Calculations on BeZn3Cd2S4Se2 (space group P1) with HSE06 yield an atomic volume of 21.5 Å³ per atom.
Calculations on TlGaSSe (space group C2/m) (+3% uniaxial strain along [100], other dimensions held) with r²SCAN+rVV10 (remark: without LO-TO splitting) yield an ω_max(Γ) of 294 cm⁻¹.
Calculations on intermetallic HfNi2Ga (space group Immm) with HISS yield an atomic volume of 13.6 Å³ per atom. When HfNi2Ga (Fm-3m) is measured, the volume is 13.81 Å³/atom (diffraction).
Calculations on ordered K1.5Rb0.5AuP (space group Pm) with SevenNet-l3i5 (machine-learned potential) yield a K0 of 18 GPa.
With MS2, we obtain for barium tantalum oxide (BaTa2O6) (space group P4/mmm) (remark: doubtful: it includes the strain energy of another functional's geometry) a formation energy of -3.10 eV per atom.
With M06-SX, we obtain for magnesium palladium oxide (Mg2PdO4) (space group Cmmm) a theoretical Eg (direct) of 4.117 eV.
Calculations on cobalt aluminum silicide (Co2AlSi) (space group Fm-3m) with LDA yield a K0 of 235 GPa.
With GGA-PBEsol, we obtain for barium titanium nitride (BaTiN2) (space group I-42d) (at 5 GPa) a static dielectric constant of 20.0.
Calculations on ordered ZnS0.5Se0.5 (space group P3m1) (at 1 GPa) with PET-MAD-S 1.6+D3(BJ) (machine-learned potential) yield an atomic volume of 20.5 Å³ per atom.
With rVV10, we obtain for MgGeO3 (space group P21/m) (remark: without LO-TO splitting) an ω_max(Γ) of 810 cm⁻¹. Measurements on MgGeO3 (R-3) find a highest zone-centre phonon of 719 cm⁻¹ (powder, 293 K, Raman spectroscopy).
Calculations on yttrium vanadium nitride (YVN2) (space group R-3m) (on the lattice of YTaN2) with r²SCAN yield a resistivity–mean free path product in the basal plane of 12.89 10⁻¹⁶ Ω m² and a (ρλ)_c of 21.97 10⁻¹⁶ Ω m².
With WC, we obtain for hcp Ca (space group P63/mmc) (remark: doubtful: it includes the strain energy of another functional's geometry) an E − E_fcc of -0.91 meV/atom.
With HSE06, we obtain for CsInH4 (space group F-43m) an atomic volume of 23.7 Å³ per atom.
With GGA-PBEsol, we obtain for ordered Ge0.375Sn0.625 (space group P-43m) an atomic volume of 30.1 Å³ per atom.
With GGA-PBEsol, we obtain for intermetallic MgCuGa (space group P-62m) (on the lattice of MgCuAl) a theoretical band gap Eg of 0.00 eV.
Calculations on zirconium tin oxide (ZrSnO4) (space group Cmmm) (at 2 GPa) with rigid-ion Morse (force field) (remark: without LO-TO splitting) yield an ω_max(Γ) of 908 cm⁻¹.